DFT results

beta-InCl; PET-OMat-S (machine-learned potential); atomic volume 31 Å^3/atom [observed: InCl (P213): volume = 29.56 Å³/atom (diffraction)]